First-principles data

Crystal  Symmetry  Case  experiment  Method  Remark  Result
Zn2LaGeSb  P4/nmm  -  -  r2SCAN meta-GGA  -  near-Fermi-level density of states (DOS, window half-width ≈ 0.2 eV) 0.364 states/eV per atom
TiCaF5  C2/m  in the unit cell of CaCrF5  -  r2SCAN meta-GGA  -  average distance from each atom to its closest neighbor 1.967 Å; average nearest-neighbor distance at the 6-coordinate Ti site 1.934 Å
HfCs4O4  C2/m  -  -  DFT-LDA  -  effective mass of electrons 0.57 m₀
TiTe (titanium(II) telluride)  P-6m2  -  -  DFT (PBEsol)  -  formation enthalpy -0.7 eV per atom
Pd5FeSb  P4/mmm  -2.25% [110] uniaxial strain, lateral dimensions fixed  -  r2SCAN meta-GGA  -  total magnetic moment per atom 0.0 μ_B/atom
Pt2NbSe4Te2  Cm  uniaxial [010] strain of -0.5%  -  r2SCAN+rVV10  -  atomic volume 24 A^3/atom
Pt3NbS3Se5  P3m1  -  -  r2SCAN+D3(BJ)  -  min. optical phonon freq. at Γ (imag. as negative) 18.79 cm^-1
V5CdC2  Immm  -  -  DFT (PBEsol)  -  atomic volume 12 A^3/atom
Ni5Cr3  Cmmm  -  -  revTPSS  doubtful  atomic volume 11 A^3/atom
HfLiNaTeO6  R3  -  -  DFT (PBEsol)  -  atomic volume 12 A^3/atom
GdCsTe2  P6_3/mmc  -  -  r2SCAN meta-GGA  -  formation enthalpy -1.6 eV per atom
Co3V2  Cmcm  -  -  r2SCAN meta-GGA  -  atomic volume 11 A^3/atom
GeZr3SnO10  R3m  -  -  r2SCAN meta-GGA  -  orientationally averaged effective hole mass (harmonic average) 2.444 m₀
InIrCa2O6  C2/m  -  -  r2SCAN+rVV10  -  total magnetic moment per atom 0.2 μ_B/atom
Ru2CuAg3  Amm2  -  -  mBEEF  -  near-Fermi-level density of states (DOS, window half-width ≈ 0.2 eV) 0.645 states/eV per atom; spin polarization P close to the Fermi level -37.29 %; largest local magnetic moment (spin contribution) 1.839 μB
Co3Pt4Cu5  P3m1  -  -  r2SCAN meta-GGA  -  atomic volume 13 A^3/atom
NiIrMo2Si2  F-43m  at 2 GPa  -  TM  -  near-Fermi-level density of states (DOS, window half-width ≈ 0.4 eV) 0.942 states/eV per atom
Ni5PdFeMn  P4/mmm  -  -  DFT (PBEsol)  -  total magnetic moment per atom 1.2 μ_B/atom
C10H5ClF2As2OS  P-1  -  -  HSE06+D3(BJ)  -  theoretical band-gap energy 2.7 eV
Ti4MoRh3  P4/mmm  -  -  DFT-LDA  -  near-Fermi-level density of states (DOS, window half-width ≈ 0.2 eV) 0.878 states/eV per atom
chalcopyrite-type ZGP  -  uniaxial [110] strain of +2%  unstrained ZnGeP2 (I-42d): volume 20.05 Å³/atom (diffraction)  HSE06 hybrid DFT  -  atomic volume 20 A^3/atom
alpha-tellurium(IV) oxide  -  -  -  WC  -  effective mass of electrons 0.88 m₀
Ga2Rh2ZrHfMg2  P-4m2  67% unlike-species pairs, P-4m2 ordering  -  r2SCAN meta-GGA  -  a 4.575 Å; unit-cell parameter c 6.513 Å; ρ 8.084 g/cm³; average distance from each atom to its closest neighbor 2.795 Å
Hf3Mn2Pd  P4/mmm  -1% biaxial strain in the (110) plane  -  DFT (PBEsol)  -  near-Fermi-level density of states (DOS, window half-width ≈ 0.2 eV) 0.545 states/eV per atom; total energy per atom referenced to zero strain 2.843 meV per atom; average in-plane stress (tensile positive) -2.752 GPa